Computed values

[r2SCAN] Mo3WN2 (Pmm2): first-shell N bond distance (max.) = 2.237 angstrom
[PET-OMAD-S+D3(BJ) (machine-learned potential)] Zr3SSe5 (P3m1): lowest optical-branch frequency at the BZ center (negative for an imaginary mode) = 32.58 cm^-1
[r2SCAN] CaBaTi2O6 (Amm2) (remark: doubtful: two programs disagree under PBEsol): cell length c = 8.511 angstrom
[r2SCAN] Cu2CrGaO4 (C2/m): formation energy = -1.64 eV/atom
[HSE06] Ba2SiF8 (C2/m): calculated minimum vertical band gap = 8.464 eV
[PBEsol] ScHfSbO6 (P312): electron effective mass m* = 0.82 m₀
[SevenNet-l3i5 (machine-learned potential)] TiMo3Ga2C2 (P3m1): atomic volume = 13.5 A^3/atom
[r2SCAN] PbBe3TeSSe2 (Cm) (remark: without LO-TO splitting): highest optical phonon frequency at Γ = 492 cm^-1
[PET-OMAD-S (machine-learned potential)] Ca2Ru (Fm-3m): atomic volume = 25.7 A^3/atom
[r2SCAN-L] ZrNi6P4 (P-6m2): average DOS within approximately ±0.4 eV of the Fermi level = 0.595 states/eV per atom
[MACE-MPA-0 (machine-learned potential)] Sc2GeTe (P63/mmc), +2.4% uniaxial strain along [11-20]: energy relative to the unstrained structure = 3.728 meV atom⁻¹, uniaxial stress (tension positive) = 2.121 GPa
[PBEsol] D022 TaNi3, -3.6% biaxial strain in the (001) plane: average DOS within approximately ±0.2 eV of the Fermi level = 0.374 states/eV per atom, Fermi-surface average of vF = 4.456 10⁵ m/s, energy relative to the unstrained structure = 41.25 meV atom⁻¹, mean in-plane stress σ∥ (positive = tensile) = -16.29 GPa
[PBEsol] BaPtH4 (Immm): lowest optical-branch frequency at the BZ center (negative for an imaginary mode) = 85.39 cm^-1
[LDA] Hg4CdS5 (I-4m2): atomic volume = 24.5 A^3/atom
[SevenNet-l3i5 (machine-learned potential)] MgScCu4 (F-43m), -1% uniaxial strain along [111]: energy relative to the unstrained structure = 0.543 meV atom⁻¹, uniaxial stress (tension positive) = -1.186 GPa
[PBEsol] LaTlO3 (P63/mmc) (remark: without LO-TO splitting): highest optical phonon frequency at Γ = 571 cm^-1
[r2SCAN+D3(BJ)-ATM] post-perovskite MgGeO3: calculated minimum vertical band gap = 3.762 eV [lab value: MgGeO3 (Pbca): optical gap = 5.68 eV (polycrystal, 295 K, diffuse reflectance)]
[PBEsol] K3NaN4I2 (Cm): compression modulus = 13 GPa
[PET-MAD-S 1.6 (machine-learned potential)] Ag2HgSnS3Te (Cm): compression modulus = 43 GPa
[LAK] Li4OBr2 (I4/mmm), +2.25% uniaxial strain along [110], other dimensions held: energy relative to the unstrained structure = 1.671 meV atom⁻¹, uniaxial stress (tension positive) = 1.606 GPa
[r2SCAN] Cs2As2TeSSe4 (P1) (remark: doubtful): electron effective mass m* = 0.68 m₀
[GFN1-xTB (tight binding)] B3NP2 (Imm2), +3% uniaxial strain along [010]: atomic volume = 9.9 A^3/atom
[r2SCAN] Ca2PdIn (P4/mmm): crystal density = 5.049 g/cm3, average nearest-neighbor distance ⟨dNN⟩ = 3.126 angstrom, a-axis lattice constant = 3.600 angstrom, cell length c = 7.647 angstrom, average distance from the Pd site to its 8 nearest neighbors = 3.064 angstrom
[r2SCAN] Ba3HfSn2O9 (P-3m1): atomic volume = 14.2 A^3/atom